Nb2W6Mo3 [#12] was studied in GGA-PBEsol, where its volume equals 15.9 Å³ per atom.
RuRh8 [I4/mmm] was studied in r²SCAN, where its volume equals 13.7 Å³ per atom.
Mg4Zn4S3O2SeTe2 [Pmm2] was studied in GGA-PBEsol, where its volume equals 20.7 Å³ per atom.
Within HSE06, alpha-CaAlF5 [C2/c] is found to have a volume of 13.3 Å³ per atom. Experiment gives CaAlF5 (C2/c) a volume of 13.09 Å³/atom (diffraction).
Within GGA-PBEsol, Ru5Ni6Co [#71] is found to have a volume of 11.7 Å³ per atom.
Within GGA-PBEsol, HgSn3SbAs [#11] is found to have a volume of 26.1 Å³ per atom.
rock salt magnesium selenide [#225] was studied in r2SCAN+rVV10, where its volume equals 20.2 Å³ per atom.
Within GGA-PBEsol, Sr2UAg2S5 [#12] is found to have a volume of 22.6 Å³ per atom.